Calculated properties

At the PET-OMat-S (machine-learned potential) level, the (100) face of Al₃NbTi₂ (Cmmm) (film thickness 9.9 Å) shows a surface energy of 1.64 J/m². According to r2SCAN, the (100) surface of SrMgGaGe2 (I-4m2) (6.5 Å film) has a work function of 3.79 eV. According to r2SCAN, TiLaNO₂ (I2₁2₁2₁) has a lattice constant a of 5.615 Å, a lattice constant b of 5.631 Å and a lattice constant c of 7.784 Å. According to optPBE-vdW, the (100) surface of BaIn2Ir4Sn4 (I-42m) (10.6 Å film) has a work function of 4.32 eV. At the r2SCAN+SOC level, a substitutional Zr impurity at the vanadium site in A15 IrV₃ (sublattice concentration 1/24) shows a substitution energy of 0.88 eV. According to r2SCAN+rVV10, a substitutional Pb impurity at the Ga site (site 3 of 5) in Ga₅P₄Sb (Cm) (sublattice concentration 1/15) has a substitution energy of 2.33 eV. At the r2SCAN level, the (010) surface of RbKPt2O4 (Amm2) (4.7 Å film) (remark: doubtful) shows a work function of 3.13 eV. According to HSE06, Mg3NiO4 (Cmmm) has a lattice constant a of 5.920 Å, a lattice constant b of 8.380 Å, a lattice constant c of 2.970 Å, a density of 4.409 g/cm³, a mean distance to the nearest neighbour of 2.090 Å and a mean distance from Mg to its 6 nearest neighbours of 2.093 Å. According to rMS-RPBEl, the (11-20) surface of InAlBP3 (P3m1) (3.7 Å film) has an electron affinity of 3.81 eV. According to HSE06, AuSrAs (I4₁md) has a computed band gap of 0.00 eV. At the HSE06 level, a neutral Zn interstitial in Zn₂MgSeTe₂ (P3m1) (simulation box of 24 atoms) shows a computed widest gap near the Fermi level of 0.621 eV and a computed gap between filled and empty levels of 0.621 eV. As measured, NiCu2GeS4 (I-4) has a band gap of 1.8 eV (film). According to WC, NiCu₂GeS₄ (Fmm2) has a computed band gap of 0.00 eV.